Computed values

Q: What does DFT-LDA give for ordered PbSe0.5Te0.5 [P4/nmm, No. 129] (+2.4% biaxial strain in the (001) plane) (remark: without LO-TO splitting)?
A: The ω_max(Γ) is 130 cm^-1.

Task: estimate the DFT (PBEsol) result for intermetallic Nb2TiMo4 [R3m, No. 160] (remark: without LO-TO splitting).
Answer: ω_max(Γ) 279 cm^-1

Q: What does DFT (PBEsol) give for FeB-type HfSi [Pnma] (+0.5% biaxial strain in the (100) plane) (remark: without LO-TO splitting)?
A: The ω_max(Γ) is 405 cm^-1.

Q: What does DFT (PBEsol) give for gallium [R-3m, No. 166] (at 3 GPa) (remark: without LO-TO splitting)?
A: The ω_max(Γ) is 302 cm^-1.
When Ga (Cmce) at ambient pressure is measured, the highest zone-centre phonon is 246 cm⁻¹ (Raman scattering).

Task: estimate the r2SCAN+D3(BJ) result for KGeO6I [P312] (-1.2% uniaxial strain along [1-100]) (remark: without LO-TO splitting).
Answer: ω_max(Γ) 725 cm^-1

Task: estimate the DFT (r2SCAN) result for ordered Ga0.25In0.75P0.75Sb0.25 [Cm, No. 8] (remark: without LO-TO splitting).
Answer: ω_max(Γ) 311 cm^-1

Q: What does hybrid DFT (HSE06) give for cesium actinium lanthanum selenide (Cs2AcLaSe4) [P2/m, No. 10] (remark: without LO-TO splitting)?
A: The ω_max(Γ) is 151 cm^-1.

Q: What does MACE-MPA-0 (machine-learned potential) give for bismuth scandium sulfide (BiScS3) [P2_1/m, No. 11] (remark: without LO-TO splitting)?
A: The ω_max(Γ) is 365 cm^-1.

Task: estimate the MACE-MPA-0 (machine-learned potential) result for Ti2Ni3 [C2/m] (remark: without LO-TO splitting).
Answer: ω_max(Γ) 236 cm^-1

Q: What does DFT (PBEsol) give for barium arsenide (BaAs2) [P2_1/m, No. 11] (remark: without LO-TO splitting)?
A: The ω_max(Γ) is 231 cm^-1.

Q: What does r2SCAN+D3(BJ) give for Nb3Sn2S5Se5 [P3m1] (remark: without LO-TO splitting)?
A: The ω_max(Γ) is 370 cm^-1.

Q: What does DFT (r2SCAN) give for cesium gold arsenide (Cs2AuAs) [Cmcm, No. 63] (at 4 GPa) (remark: without LO-TO splitting)?
A: The ω_max(Γ) is 224 cm^-1.

Task: estimate the EAM (force field) result for MgZr3 [I4/mmm] (+1.5% biaxial strain in the (001) plane) (remark: without LO-TO splitting).
Answer: ω_max(Γ) 301 cm^-1

Q: What does MACE-MPA-0 (machine-learned potential) give for intermetallic Fe3Zn [Pm-3m, No. 221] (remark: without LO-TO splitting)?
A: The ω_max(Γ) is 231 cm^-1.

Q: What does DFT (r2SCAN) give for ZrSi2CGe2 [Imm2, No. 44] (+3% biaxial strain in the (100) plane, other dimensions held) (remark: without LO-TO splitting)?
A: The ω_max(Γ) is 778 cm^-1.

Q: What does DFT (PBEsol) give for ordered Ba5Mg0.5Cd0.5 [I4/mmm, No. 139] (remark: without LO-TO splitting)?
A: The ω_max(Γ) is 155 cm^-1.